{"formula": "LiNbO3-type magnesium titanium trioxide", "xc": "PBEsol+U", "calculated band-gap energy [eV]": 3.84, "lab value": "MgTiO3 (geikielite, R-3): band gap = 3.7 eV"}
{"formula": "tetragonal CdSnS2", "sg": "P4/mmm", "case": "at the lattice parameters of CdPbS2", "xc": "PBEsol", "calculated band-gap energy [eV]": 0.00}
{"formula": "monoclinic ordered Ba0.25Ca0.75ZnGe", "sg": "C2/m", "xc": "HSE06", "calculated band-gap energy [eV]": 0.00}
{"formula": "CsGaSe2", "sg": "C2/c", "xc": "MGGAC", "calculated band-gap energy [eV]": 3.56}
{"formula": "monoclinic trilithium tantalate (Li3TaO4)", "sg": "C2/m", "case": "-3% biaxial (001) strain at constant perpendicular cell length", "xc": "HSE06", "calculated band-gap energy [eV]": 3.70, "lab value": "unstrained Li3TaO4 (alloy, Fm-3m): band gap = 4.65 eV"}
{"formula": "cubic ScPdAs", "sg": "F-43m", "xc": "HSE06", "calculated band-gap energy [eV]": 0.78}
{"formula": "orthorhombic Ca3CdO4", "sg": "Pmmm", "case": "-1.5% biaxial (001) strain at constant perpendicular cell length", "xc": "HSE06", "calculated band-gap energy [eV]": 3.81}
{"formula": "rhombohedral ordered Mg0.5Zn0.5O", "sg": "R3m", "case": "+3.6% (10-10) biaxial strain", "xc": "evGW0@r2SCAN", "calculated band-gap energy [eV]": 3.70, "lab value": "Mg0.5Zn0.5O (alloy, P63mc): band gap = 4.5 eV (film)"}